DFT results

When CO2 in Pbcn (at 0.5 GPa) is calculated with r2SCAN+D3(BJ), the volume is 13.2 Å³/atom. Experimentally, CO2 (Pa-3) at ambient pressure has a volume of 14.82 Å³/atom (150 K, diffraction). When Rb2O8IBr in No. 119 (at 7.5 GPa) is calculated with HSE, the volume is 16.1 Å³/atom.